Simulation summary

Q: What does r²SCAN give for monoclinic TiNb4S4 (titanium niobium sulfide) (space group Cm)?
A: The E_form is -1.12 eV per atom.

Q: What does r2SCAN+rVV10 give for tetragonal PbCd14Te16 (lead cadmium telluride) (space group P-42m)?
A: The E_form is -0.46 eV per atom.

Task: estimate the r²SCAN result for NiPd2Si3 (space group Pnma).
Answer: ρ 7.12 g/cc, formation energy with respect to competing phases 36 meV/atom, cohesive energy E_c 4.96 eV per atom and total DOS at the Fermi energy 0.26 per eV per atom

Task: estimate the r²SCAN result for rhombohedral Ti3VC4 (titanium vanadium carbide) (space group R-3m).
Answer: modulus of rigidity (G) 208 GPa and modulus of elasticity in tension 499 GPa

Q: What does HSE06 give for orthorhombic BiRhO3 (bismuth rhodium oxide) (space group Cmcm)?
A: The calculated electronic band gap is 1.98 eV.
Experimentally, BiRhO3 (Pnma) has a band gap of 1.3 eV (powder, diffuse reflectance).

Task: estimate the r2SCAN+rVV10 result for monoclinic CsMg5H11 (cesium magnesium hydride) (space group P21).
Answer: modulus of rigidity (G) 18 GPa and modulus of elasticity in tension 45 GPa

Task: estimate the r2SCAN+rVV10 result for tetragonal Ru-Zn-Sn compound Ru2ZnSn (space group P4/mmm) (remark: the magnetic order is undecided).
Answer: largest site-resolved magnetic moment 0.20 μ_B, net magnetization 0.08 T, unsigned degree of spin polarisation at E_F 36 % and energy of the lowest non-ferromagnetic order relative to the ferromagnetic state 2 meV per magnetic atom

Task: estimate the r²SCAN result for Ni2SbTe2 (space group P63/mmc).
Answer: magnetization M 0.00 Bohr magnetons per atom

Q: What does PBEsol give for a (100) slab of η-phase (Ni2Nb3Si) (NM calculation)?
A: The surface energy is 2.84 J m-2.

Task: estimate the r²SCAN result for orthorhombic W2TaAl2LiN6 (space group Cmc21).
Answer: E_form -1.01 eV per atom

Task: estimate the r²SCAN result for tetragonal Mo4Ta2Hf26C19N13 (space group P4/mmm).
Answer: modulus of rigidity (G) 189 GPa and modulus of elasticity in tension 457 GPa

Task: estimate the r²SCAN result for triclinic TiGa4Sc2CdO12 (space group P-1).
Answer: modulus of rigidity (G) 65 GPa and modulus of elasticity in tension 171 GPa